Calculated properties

## MgZn3O4 (#26), P(O) defect (site 3 of 4), 1/16 substitution
PBEsol+SOC results
remark: doubtful
total magnetic moment per cell: 0.125 μB
maximum site-projected spin moment: 0.031 μB

## Sb2SSeI2 (#6)
rVV10 results
harmonic mean of the directional hole effective masses: 1.632 m_0

## Pd3As (#1), Pb(As) defect, 1/8 substitution
PBEsol results
N(E) within ~0.4 eV of E_F: 0.444 states/eV per atom

## Ti2NbSb (P4/mmm)
PBEsol results
mean atomic volume: 17.6 Å^3/atom

## (100)-oriented GaAlBAs3 surface (#44), 3.8 Å thick film
vdW-DF3-opt2 results
calculated minimum direct band gap: 1.324 eV

## Cs2ScCoBr6 (#164)
MACE-MPA-0+D3(BJ) (machine-learned potential) results
c44: 5.44 GPa
ν_H: 0.278
aggregate compressional wave velocity V_P: 2.314 km/s
transverse acoustic velocity v_T in polycrystalline form: 1.284 km/s
θ_D from elastic constants: 134.2 K

## (110)-oriented Sr2HgGe surface (#225), 10.9 Å thick film
HSE06 results
electron affinity (EA): 2.68 eV

## In3LaY2Ga3 (Amm2)
PET-OMAD-S (machine-learned potential) results
mean atomic volume: 23.0 Å^3/atom

## Pd (Fm-3m), Ta substituting for Pd, 1.85% Ta
SCAN+rVV10 results
N(E) within ~0.4 eV of E_F: 1.578 states/eV per atom

## MgSiO3 post-perovskite (Cmcm), Bi substituting for Si, 1 in 6
vdW-DF3-opt2 results
remark: doubtful: this method may have relaxed the cell to another structure than the given one
calculated width of the largest electronic gap close to E_F: 2.209 eV
lab value: undoped MgSiO3 (enstatite, Pbca): band gap = 8.8 eV (300 K, normal-incidence specular reflectance)

## Ba2CuZn (P63/mmc), (10-10) surface, 11.5 Å film
PBEsol results
remark: doubtful
N(E) within ~0.2 eV of E_F: 0.881 states/eV per atom

## CaV2O6 (C2/m), Ta substituting for V, 1 in 6
TPSSh results
calculated width of the largest electronic gap close to E_F: 3.813 eV
calculated gap between the highest occupied and lowest unoccupied levels: 3.813 eV

## Cs3IrH6 (Fm-3m), (110) surface, 6.3 Å film
LDA results
electron affinity (EA): 1.49 eV

## Pb7S5Se2 (#12), Sn(Pb) defect (site 4 of 4), 1/21 substitution
r2SCAN results
lattice constant a: 7.404 angstrom
unit cell dimension b: 4.261 angstrom
c-axis length: 24.48 angstrom
average distance from the dopant site to its 6 nearest neighbors: 2.971 angstrom
relative change in volume per atom: 0.004 %

## MgCd2O3 (Cc), (010) surface, 15.6 Å film
TASK results
ionization potential (IP): 5.43 eV

## Ca3Zn4 (Immm)
HSE06 results
N(E) within ~0.2 eV of E_F: 0.607 states/eV per atom

## PdNi2Al3 (P4/mmm), (110) surface, 10.3 Å film
HSE06 results
calculated energy gap: 0.00 eV

## (010)-oriented La2NiAu2 surface (#12), 8.0 Å thick film
PBEsol results
N(E) within ~0.2 eV of E_F: 0.707 states/eV per atom

## (110)-oriented Ru2PtCuAl2 surface (#123), 8.5 Å thick film
vdW-DF-cx results
N(E) within ~0.2 eV of E_F: 0.953 states/eV per atom

## InAl5N5As (#156), Sn(In) defect, 1/4 substitution
PET-MAD-S 1.6 (machine-learned potential) results
ΔE_sub: 1.41 eV

## ScRu6P4 (#187), neutral V(Ru) defect (4-fold site), pure-element reservoirs, 33-atom supercell
MACE-MPA-0 (machine-learned potential) results
defect formation enthalpy ΔH_f: 1.22 eV

## Nb2PtNi (#139), neutral V(Nb) defect, 36-atom supercell
MS-B86bl results
N(E) within ~0.4 eV of E_F: 0.786 states/eV per atom

## Co4Si5 (P21/m), Ir substituting for Co (site 2 of 4), 1 in 16
PBEsol results
N(E) within ~0.4 eV of E_F: 0.387 states/eV per atom

## Zn5In2Te8 (#119)
PBEsol results
E_form: -0.35 eV per atom

## Ce2GeCl2 (#164)
r2SCAN+D3(BJ) results
remark: doubtful: the cell isn't fully relaxed
calculated energy gap: 0.00 eV

## Zr2Ga (#140)
r2SCAN results
mean atomic volume: 20.4 Å^3/atom
lab value: volume = 20.39 Å³/atom (diffraction)

## Ge9C (Imm2), (100) surface, 7.7 Å film
PBEsol results
WF: 4.52 eV

## Y4NbN5 (#79)
r2SCAN results
E_form: -1.78 eV per atom

## SrCaZr2N4 (Imma)
optB86b-vdW results
remark: doubtful: it includes the strain energy of another functional's geometry
E_form: -1.43 eV per atom

## Mg2YGe2 (#139), La(Y) defect, 1/5 substitution
HSE06 results
ΔE_sub: -0.62 eV

## Ni5Si2 (#66)
SCAN+rVV10 results
N(E) within ~0.4 eV of E_F: 0.571 states/eV per atom

## CuHg2AlTe4 (#31)
HSE06 results
calculated width of the largest electronic gap close to E_F: 0.954 eV
calculated gap between the highest occupied and lowest unoccupied levels: 0.954 eV